DFT results

## Cd2Sn2GeO8 in P-1, vanadium on the Sn site, sublattice concentration 1/4
WC results
net magnetic moment of the simulation cell (spin only): 0.926 μB
largest single-site spin moment (m_max): 0.910 μB

## GeSe2, sheet
PBE results
remark: doubtful
work function: 5.65 eV

## NaTlGeF6 (1 1 0) surface in F-43m, 11.7 Å thick film
PBEsol results
calculated smallest direct gap: 5.229 eV

## Ta2O5 in Cmmm
SevenNet-0 (machine-learned potential) results
V/N: 14.1 A^3/atom
observed: Ta2O5 (Pmmm): volume 12.73 Å³/atom (diffraction)

## WSiC2 in P6_3mc
PBE results
electronic DOS in a window of about ±0.4 eV centered on the Fermi energy: 0.445 states/eV per atom

## GeSi5N8 in Pm, neutral point defect Ge_Si (site 2 of 5), 28-atom host supercell
GFN1-xTB (tight binding) results
calculated largest gap near EF: 3.920 eV
calculated electronic gap between occupied and empty levels: 3.920 eV

## NbWMoS6 in Cm
PBE+D3(BJ) results
V/N: 17.5 A^3/atom

## In5GaN6 in Pmm2, point defect S_N (site 2 of 4), sublattice concentration 1/12
PBE+D3(BJ) results
remark: doubtful: it includes the strain energy of another functional's geometry
substitutional energy: -0.09 eV

## Al3InSb4 in P-43m, neutral point defect Al_In, 32-atom simulation cell, with respect to the elemental phases
LDA results
remark: doubtful
formation enthalpy: -0.22 eV

## AgInS2 in Fdd2, point defect Zn_Ag, -1% (110) epitaxial strain, dopant fraction 1/8
LDA results
remark: doubtful: it includes the strain energy of another functional's geometry
substitutional energy: -0.20 eV

## TiWC (11-20) surface in P3m1, 7.5 Å thick film
PBEsol results
remark: doubtful: it includes the strain energy of another functional's geometry
surface energy per unit area: 3.61 J/m²

## Ni2InSb in Pmn2_1
SevenNet-0 (machine-learned potential) results
Voigt–Reuss–Hill shear modulus: 17.45 GPa
Hill-averaged Young's modulus: 49.67 GPa
VRH Poisson's ratio: 0.423
longitudinal acoustic velocity (polycrystalline average): 3.834 km s⁻¹
vt (polycrystal): 1.403 km s⁻¹
θD^el: 186.0 K

## TiNbSi4 in F222, (110) surface, 8.3 Å film
PBE results
work function: 4.18 eV

## D022 VPt3 in I4/mmm, (100) surface, 7.7 Å film
PBE results
total magnetic moment per atom: 0.20 Bohr magnetons per atom

## Ta8NbWC10 in P2/m
PBEsol results
electronic DOS in a window of about ±0.4 eV centered on the Fermi energy: 0.341 states/eV per atom
formation energy referenced to the R-3m phases of Ta4NbC5 and Ta4WC5: -2.404 meV per atom

## NaYS2 (11-20) surface in R-3m, 8.0 Å thick film
r²SCAN results
electron affinity (EA): 2.36 eV